Computed values

Within DSH, cadmium gallium oxide (CdGa2O4) (Fd-3m) (on the lattice of CdIn2O4) is found to have a calculated Eg of 2.9 eV.
CuAu-ordered InCuS2 (P-4m2) was studied in WC, where its calculated Eg equals 0.0 eV. Experiment gives InCuS2 (tetragonal, I-42d) a band gap of 1.5 eV (direct).
Within WC, Sr2InSi (Amm2) is found to have a calculated Eg of 0.0 eV.
Within DFT (LDA), ordered In0.5Ga0.5P0.5Sb0.5 (P3m1) (-1% biaxial strain in the (0001) plane) is found to have a calculated Eg of 0.0 eV.
KBaAs (P6_3/mmc) was studied in GW (G0W0 from HSE06), where its calculated Eg equals 1.4 eV.
Within DFT-HSE06, GeP (P-3m1) (on the lattice of SiP) is found to have a calculated Eg of 0.3 eV. When unstrained GeP (C2/m) is measured, the band gap is 0.9 eV.
Within r²SCAN+D3(BJ)-ATM, ordered Ba2Si0.5Ge0.5S2Se2 (Pm) (+1.5% uniaxial strain along [010]) is found to have a calculated Eg of 2.6 eV.
antiperovskite Co3InN was studied in r²SCAN+rVV10, where its calculated Eg equals 0.0 eV.
ZnIn4N4S (R3m) (+1% biaxial strain in the (0001) plane) was studied in DFT-HSE06, where its calculated Eg equals 0.4 eV.
LaInSe2 (R3m) was studied in HISS, where its calculated Eg equals 1.9 eV.
Within optB86b-vdW, Mg3Cd2ZnTe6 (P3m1) is found to have a calculated Eg of 1.0 eV.
Within HSE12s, ordered In0.25Ga0.75N (P-4m2) is found to have a calculated Eg of 2.2 eV. Experimentally, In0.25Ga0.75N (alloy, P63mc) has a band gap of 2.55 eV (film, 105 nm, 295 K, optical transmission).
Within DFT-HSE06, PdPtGe2 (Pmn21) is found to have a calculated Eg of 0.0 eV.
CaV2O6 (C2/m) was studied in DD-RSH-CAM, where its calculated Eg equals 6.3 eV.
zinc metagermanate (ZnGeO3) (Amm2) was studied in CAM-B3LYP, where its calculated Eg equals 6.5 eV.
Zr6InGa2N3 (C2/m) was studied in HSEsol, where its calculated Eg equals 0.0 eV.